Calculated properties

Compound; Symmetry; System; experiment; Method; Remark; Result
In4ScAlAs2N4; P3m1; -; -; GGA-PBEsol; -; "electronic DOS in a window of about ±0.4 eV centered on the Fermi energy 0.239 states/eV per atom; energy relative to the composition-weighted average of In4ScAlN6 and In4ScAlAs6 in their P3m1 forms 212.5 meV/atom"
Ti2TaNbRu4; P4/mmm; -; -; GGA-PBE; doubtful; electronic DOS in a window of about ±0.4 eV centered on the Fermi energy 0.843 states/eV per atom
NiSi; -; (100) film, about 10 Å thick; -; RPBE; -; electronic DOS in a window of about ±0.2 eV centered on the Fermi energy 0.425 states/eV per atom
indium arsenide (InAs); -; thin (10-10)-oriented layer, about 8 Å thick, with antimony in place of the outermost arsenic; -; MS2; -; electron affinity χ 4.03 eV
In2AlPAs2(010); Cm; thickness t = 4.1 Å; -; DFT-LDA; -; electron affinity χ 3.90 eV
alpha-cesium antimony chloride; P321; Bi_Sb, 1 out of 4; -; GGA-PBEsol; -; ΔE_sub -0.36 eV
ordered Hf0.5Zr0.5In(010); P21/m; thickness t = 8.2 Å; -; GGA-PBEsol; -; E_vac − E_F 4.12 eV
ordered W0.75Mo0.25O3; P4mm; V_W[0] (site 2 of 3), supercell size: 32 atoms, reference: pure elements; -; revPBE; doubtful: it includes the strain energy of another functional's geometry; formation energy 16.83 eV
ordered K0.5Na0.5H; P4/mmm; Sr_K, with 25% strontium; -; PBE+D3(BJ); -; "calculated maximum bandgap in the neighbourhood of the Fermi energy 2.145 eV; calculated highest occupied to lowest unoccupied eigenvalue gap 0.000 eV"
Cd3TeSe2; Cmc21; -; -; MACE-MPA-0 (machine-learned potential); -; E_form -0.58 eV atom⁻¹
RuCuAl4; I422; Si substituting for Al, 1 in 16; -; r2SCAN+rVV10; doubtful: it includes the strain energy of another functional's geometry; ΔE_sub 0.35 eV
SnGeO4; I-4m2; (100) surface, 7.8 Å film; -; r2SCAN meta-GGA; -; electron affinity χ 4.90 eV
ordered AlP0.6As0.4(100); Imm2; thickness t = 5.9 Å; -; PET-MAD-S 1.6 (machine-learned potential); -; surface energy 0.97 J m⁻²
Zr2VN3; P-3m1; -; -; GGA-PBEsol; doubtful; bulk elastic modulus 278 GPa
Ta4Ti2NbVB8; C2/m; -; -; GGA-PBE; -; electronic DOS in a window of about ±0.4 eV centered on the Fermi energy 0.252 states/eV per atom
Al2CS(11-20); R3m; thickness t = 3.4 Å; -; PET-MAD-S 1.6 (machine-learned potential); -; surface energy 0.76 J m⁻²
ScSbSTe2; R3m; -; -; r2SCAN+rVV10; -; atomic volume 27.6 A^3/atom
tetragonal hafnium oxide(100); -; thickness t = 9.0 Å; -; revPBE; -; VBM depth below vacuum 4.88 eV
Ta5NbC6; P2/m; Mo_Ta (site 3 of 3), 1 out of 10; -; GGA-PBE; -; electronic DOS in a window of about ±0.4 eV centered on the Fermi energy 0.330 states/eV per atom
Li4Bi2NbSbO12; Imm2; -; -; MACE-MPA-0+D3(BJ) (machine-learned potential); -; "maximum phonon frequency at Γ (simulation cell) 866.6 cm^-1; energy relative to the composition-weighted average of Li2BiNbO6 and Li2BiSbO6 in their Amm2 forms 5.074 meV/atom"
θ-Al2Cu; I4/mcm; -; -; GGA-PBEsol; -; electronic DOS in a window of about ±0.2 eV centered on the Fermi energy 0.343 states/eV per atom
NbSiC2; R3m; V_Nb[0], supercell size: 28 atoms, reference: pure elements; -; GGA-PBE; -; formation energy 3.22 eV
Tl3AsSe2S; Cm; -; -; r2SCAN meta-GGA; doubtful; "orientationally averaged electronic relative permittivity ε_r,∞ 9.141; direction-averaged n(0) 3.023"
GaAl2As3(100); Imm2; thickness t = 4.0 Å; -; GGA-PBE; -; electron affinity χ 3.70 eV
SnBiSbTe4; C2/m; atomically thin sheet, 1 monolayer; -; rVV10; -; E_form -0.15 eV atom⁻¹
YScIn2N4; R-3m; Sc_Y[0], supercell size: 32 atoms, reference: pure elements; -; LAK; doubtful: it includes the strain energy of another functional's geometry; formation energy -0.33 eV
fluorite-type cobalt disilicide(111); -; thickness t = 9.2 Å; -; DFT-LDA; -; electronic DOS in a window of about ±0.2 eV centered on the Fermi energy 0.703 states/eV per atom
silver indium selenide (AgInSe2); P4/nmm; -; AgInSe2 (I-42d): volume = 27.00 Å³/atom (diffraction); MACE-MPA-0 (machine-learned potential); -; atomic volume 23.6 A^3/atom
InGa2Al2As5; Cm; -; -; LAK; -; calculated minimum direct energy gap 1.385 eV
Sn3SeS5; R3; -; -; PET-OMat-S (machine-learned potential); doubtful: it includes the strain energy of another functional's geometry; E_form -0.36 eV atom⁻¹
Sn2Si3GeC4; P3m1; -; -; SevenNet-0 (machine-learned potential); -; "elastic stiffness c44 10.40 GPa; maximum phonon frequency at Γ (simulation cell) 745.1 cm^-1"
GaAl5As6; Pmm2; P substituting for As (site 1 of 4), 1 in 12; -; RPBE; doubtful: it includes the strain energy of another functional's geometry; ΔE_sub -0.20 eV